{"compound": "Sc₃AlN₄", "space_group": "R3̄m", "method": "DFT-LDA", "remark": "doubtful: the gap is so narrow that the bands may be crossed or inverted", "computed lowest direct band-gap energy E_dir [eV]": 1.415}
{"compound": "CsSr₂AsCl₂", "space_group": "P6̄m2", "method": "GGA-PBEsol", "unit-cell parameter a [Å]": 4.383, "cell length c [Å]": 11.93}
{"compound": "L10 TiGa", "method": "GGA-PBEsol", "volume per atom [A^3/atom]": 15.2}
{"compound": "KCaCO3F", "space_group": "P-6m2", "system": "(11-20) surface, 7.6 Å film", "method": "GGA-PBEsol", "γ_surf [J/m²]": 0.47}
{"compound": "bismuth selenide", "space_group": "Pnma", "system": "Cr substituting for Bi (CrBi) (site 1 of 2), 6.25% Cr-doped", "method": "r2SCAN+rVV10", "net spin magnetisation per cell [μ_B]": 3, "maximum spin magnetic moment on a single atom [μ_B]": 3.148}
{"compound": "2H-copper scandium oxide(112̄0) surface", "space_group": "P6₃/mmc", "system": "film 6.4 angstroms in thickness", "method": "GGA-PBE", "ionisation energy [eV]": 4.33}
{"compound": "gallium niobate(110) surface", "space_group": "C2/m", "system": "film 3.6 angstroms in thickness", "method": "r²SCAN", "electron affinity χ [eV]": 3.87}
{"compound": "In₄GaP₂As₃(112̄0) surface", "space_group": "R3m", "system": "film 4.2 angstroms in thickness", "method": "PBE+D3", "ionisation energy [eV]": 5.24}
{"compound": "delafossite LaCuO₂(112̄0) surface", "space_group": "R3̄m", "system": "film 3.8 angstroms in thickness", "method": "GGA-PBEsol", "computed E_gap [eV]": 2.38}
{"compound": "BeBr2", "space_group": "Ibam", "system": "neutral Xe interstitial, 30-atom cell", "method": "HSE06@PBE", "computed largest eigenvalue gap in the neighborhood of the Fermi level [eV]": 5.911, "computed energy gap between occupied and unoccupied states [eV]": 5.911}
{"compound": "calcite-type strontium carbonate", "system": "Cd substituting for Sr (CdSr), 1 of 8 replaced", "method": "DFT-LDA", "computed largest eigenvalue gap in the neighborhood of the Fermi level [eV]": 3.877, "computed energy gap between occupied and unoccupied states [eV]": 3.877}
{"compound": "VWSi₄(010) surface", "space_group": "Cmmm", "system": "film 7.8 angstroms in thickness", "method": "GGA-PBEsol", "γ_surf [J/m²]": 2.55}
{"compound": "InGaSSe", "space_group": "R3m", "system": "freestanding sheet, 3-layer-thick film", "method": "HSE", "remark": "doubtful", "ionisation energy [eV]": 5.62}
{"compound": "MgMnS₂", "space_group": "Pm", "system": "neutral vacancy on the S sublattice (VS) (next to 3 Mg and 2 Mn), supercell size: 32 atoms, reference: pure elements", "method": "GGA-PBE", "E_form [eV]": 3.55}
{"compound": "boron nitride", "system": "freestanding sheet", "method": "GGA-PBE", "electron affinity χ [eV]": 1.16}
{"compound": "bismuth niobate", "space_group": "Pnna", "system": "N substituting for O (NO) (2-fold site), 1 of 32 replaced", "experiment": "BiNbO4 (Pnna): optical gap 3.08 eV (at an unstated temperature, by diffuse reflectance, on a polycrystal)", "method": "HSE", "remark": "doubtful", "computed largest eigenvalue gap in the neighborhood of the Fermi level [eV]": 2.183}
{"compound": "SnGeSi₂O₈", "space_group": "C2", "system": "neutral vacancy on the O sublattice (VO) (site 3 of 4), 24 atoms/cell", "method": "PBE0@PBE", "computed largest eigenvalue gap in the neighborhood of the Fermi level [eV]": 5.964, "computed energy gap between occupied and unoccupied states [eV]": 5.964}
{"compound": "SiGe(101̄0) surface", "space_group": "P6₃mc", "system": "H-terminated 13.6 Å slab", "method": "GGA-PBE", "ionisation energy [eV]": 4.31}
{"compound": "K₄Ag₂SbAs", "space_group": "Amm2", "method": "GGA-PBE", "mean nearest-neighbour (NN) distance of antimony for a coordination number of 2 [Å]": 2.720}
{"compound": "Cd2AsP3", "space_group": "C2", "system": "neutral Cu interstitial, 24-atom cell, from the pure elements", "method": "vdW-DF-C09", "remark": "doubtful: it includes the strain energy of another functional's geometry", "E_form [eV]": 0.89}
{"compound": "WNbS₂Se₂", "space_group": "P6̄m2", "system": "neutral vacancy on the Se sublattice (VSe), 24 atoms/cell", "method": "PBE+D3(BJ)", "average outward displacement of the defect's nearest neighbors [Å]": 0.121, "largest displacement magnitude among host-lattice atoms [Å]": 0.169}
{"compound": "BaCr2As2", "space_group": "I4/mmm", "system": "Mn substituting for Cr, 1 in 10", "method": "GGA-PBEsol", "remark": "not the ground state", "substitutional energy [eV]": -0.44}
{"compound": "ReRu₃(0001) surface", "space_group": "P6₃/mmc", "system": "film 4.3 angstroms in thickness", "method": "GGA-PBE", "average nearest-neighbour interatomic distance [Å]": 2.515, "distance between the top and bottom atomic planes of the slab [Å]": 2.011, "minimum interatomic distance [Å]": 2.515}
{"compound": "TiMoN(112̄0) surface", "space_group": "P3m1", "system": "film 6.0 angstroms in thickness", "method": "r²SCAN", "computed E_gap [eV]": 0.00}
{"compound": "BaPbTi₂O₆", "space_group": "I4mm", "method": "r²SCAN", "remark": "doubtful: the cell and its end members may not have kept one structure", "BaTiO₃–PbTiO₃ mixing energy (P4mm endmembers as reference) [meV per atom]": 3.562}
{"compound": "InSbSeTe2", "space_group": "R3m", "method": "PBE+D3(BJ)", "E_f [eV atom⁻¹]": -0.25}
{"compound": "TaNbN₂", "space_group": "P6̄m2", "method": "GGA-PBEsol", "E_f [eV atom⁻¹]": -1.32}
{"compound": "B1 indium nitride(001) surface", "system": "film 7.0 angstroms in thickness", "method": "GGA-PBE", "remark": "doubtful", "work function φ [eV]": 4.20}
{"compound": "Ba₃CaRu₂O₉", "space_group": "P3̄m1", "system": "neutral vacancy on the Ba sublattice (VBa) (site 1 of 2), supercell size: 30 atoms, reference: pure elements", "method": "GGA-PBE", "remark": "doubtful: it includes the strain energy of another functional's geometry", "E_form [eV]": 6.01}
{"compound": "SnSi₅C₆", "space_group": "P3m1", "system": "neutral Sn interstitial (Snᵢ), 36 atoms/cell", "method": "GGA-PBE", "largest displacement magnitude among host-lattice atoms [Å]": 1.500}
{"compound": "ScGe₂SbSe₅", "space_group": "P3m1", "system": "freestanding sheet, layer number N = 1", "method": "DFT-LDA", "remark": "doubtful", "electron affinity χ [eV]": 4.44}
{"compound": "VWMoSi6", "space_group": "Fmm2", "system": "(100) surface, 6.8 Å film", "method": "GGA-PBE", "computed E_gap [eV]": 0.00}